Crystal & Symmetry & Case & observed & Theory & Remark & Result \\
\hline
Cs2NaFeF6 & Fm-3m & - & - & r2SCAN & - & maximum spin magnetic moment on a single atom 4.257 μB \\
CrI2 & P2_1 & under biaxial strain of +4.5% in the (010) plane & unstrained CrI2 (Cmc21): ordered moment = 2.95 μB (for Cr, 8 K, time-of-flight neutron powder diffraction) & r2SCAN+D3(BJ) & - & maximum spin magnetic moment on a single atom 3.839 μB; E_strained − E_unstrained 20.65 meV atom⁻¹; average in-plane stress (σxx + σyy)/2 (tensile > 0) 2.084 GPa \\
V2Se2O11 & C2/c & - & - & r2SCAN & - & maximum spin magnetic moment on a single atom 0.000 μB \\
In2MnFeO6 & P-6m2 & +3.38% shear deformation between [0001] and [1-100] & - & PBE & - & maximum spin magnetic moment on a single atom 3.942 μB; E_strained − E_unstrained 3.309 meV atom⁻¹; shear stress 2.577 GPa \\
LiPd2CrO4 & Pmmn & - & - & r2SCAN & - & maximum spin magnetic moment on a single atom 2.930 μB \\
Ni3SeO6 & R3 & under biaxial strain of +1% in the (10-10) plane & - & PBEsol & not the ground state & maximum spin magnetic moment on a single atom 1.527 μB; E_strained − E_unstrained 1.778 meV atom⁻¹; average in-plane stress (σxx + σyy)/2 (tensile > 0) 2.915 GPa \\
HgMn2SeTe2 & P3m1 & - & - & LDA & not the ground state & maximum spin magnetic moment on a single atom 4.123 μB \\
RuNiSi & F-43m & lattice fixed to that of CoNiSi & - & PBE & - & maximum spin magnetic moment on a single atom 0.000 μB \\
Sr2Mn2CuO5 & C2/m & - & - & PBE+U & - & maximum spin magnetic moment on a single atom 4.480 μB \\
Mn2ZrTiO6 & R3 & +3.6% biaxial strain in the (0001) plane & - & RPBE & not the ground state & maximum spin magnetic moment on a single atom 4.380 μB \\
CrF2 & P2_1/c & uniaxial strain ε = +1.5% along [100] & unstrained CrF2 (P21/c): ordered moment = 3.96 μB (for Cr, 4.2 K) & PBEsol & - & maximum spin magnetic moment on a single atom 3.460 μB; E_strained − E_unstrained 0.212 meV atom⁻¹; σ (uniaxial, tension positive) 0.560 GPa \\
InTiF4 & P-43m & - & - & LDA+U & - & maximum spin magnetic moment on a single atom 0.761 μB \\
Lu3Co3Bi4 & I-43d & - & - & PBE & - & maximum spin magnetic moment on a single atom 0.590 μB \\
Hf2TiVO8 & Cm & uniaxial strain ε = -1.5% along [001] & - & r2SCAN & - & maximum spin magnetic moment on a single atom 1.011 μB; E_strained − E_unstrained 1.897 meV atom⁻¹; σ (uniaxial, tension positive) -2.917 GPa \\
Li2CuW2O8 & P-1 & uniaxial strain ε = +3% along [100] & unstrained Li2CuW2O8 (P-1): ordered moment = 0.65 μB (for Cu, 1.5 K, neutron powder diffraction) & PBE & - & maximum spin magnetic moment on a single atom 0.594 μB; E_strained − E_unstrained 3.121 meV atom⁻¹; σ (uniaxial, tension positive) 3.232 GPa \\
Li4FeNi3O8 & R-3m & - & - & r2SCAN & - & maximum spin magnetic moment on a single atom 3.710 μB \\
NiV2O6 & C2/m & - & - & LDA & - & maximum spin magnetic moment on a single atom 1.413 μB \\
Eu2MgWO6 & Fm-3m & - & - & PBE+U & - & maximum spin magnetic moment on a single atom 6.730 μB \\
Fe5Au4Ag & Imma & - & - & PBE & - & maximum spin magnetic moment on a single atom 2.940 μB \\
ScMn8Al4 & C2 & - & - & PBE & - & maximum spin magnetic moment on a single atom 2.170 μB \\
VFeI6 & - & atomically thin sheet & - & RPBE & - & maximum spin magnetic moment on a single atom 3.542 μB \\
KNaFeF4 & Amm2 & - & - & r2SCAN & - & maximum spin magnetic moment on a single atom 3.344 μB \\
Mn6MoO12 & R-3 & - & - & PBE+U & - & maximum spin magnetic moment on a single atom 3.990 μB \\
Mn2Ta2O7 & Fd-3m & ferromagnetic order & - & LDA & - & maximum spin magnetic moment on a single atom 4.468 μB \\
LiCrAsI & P3m1 & - & - & HSEsol & - & maximum spin magnetic moment on a single atom 3.401 μB \\
Sr2FeO3Cl & P4/nmm & ferromagnetic order & Sr2FeO3Cl (P4/nmm): ordered moment = 3.93 μB (for Fe, at 4 K, by neutron diffraction, on a powder) & PBE & - & maximum spin magnetic moment on a single atom 3.725 μB \\
Sc4Mn2Pb5 & Ibam & - & - & PBE & - & maximum spin magnetic moment on a single atom 3.530 μB \\
NaFeO2 & C2/m & - & NaFeO2 (β, Pna21): ordered moment = 4.2 μB (for Fe, 290 K) & PBEsol & - & maximum spin magnetic moment on a single atom 3.631 μB \\
Lu4Fe13C4 & Cmmm & - & - & PBE & - & maximum spin magnetic moment on a single atom 2.240 μB \\
LiMg6CrO8 & P4/mmm & - & - & PBEsol & - & maximum spin magnetic moment on a single atom 2.308 μB \\
lithiophilite (LiMnPO4) & - & - & ordered moment = 5.2 μB (olivine, for Mn, neutron diffraction) & HSEsol & not the ground state & maximum spin magnetic moment on a single atom 4.604 μB \\
12R-Cs2NaCrF6 & - & - & - & r2SCAN & - & maximum spin magnetic moment on a single atom 2.870 μB \\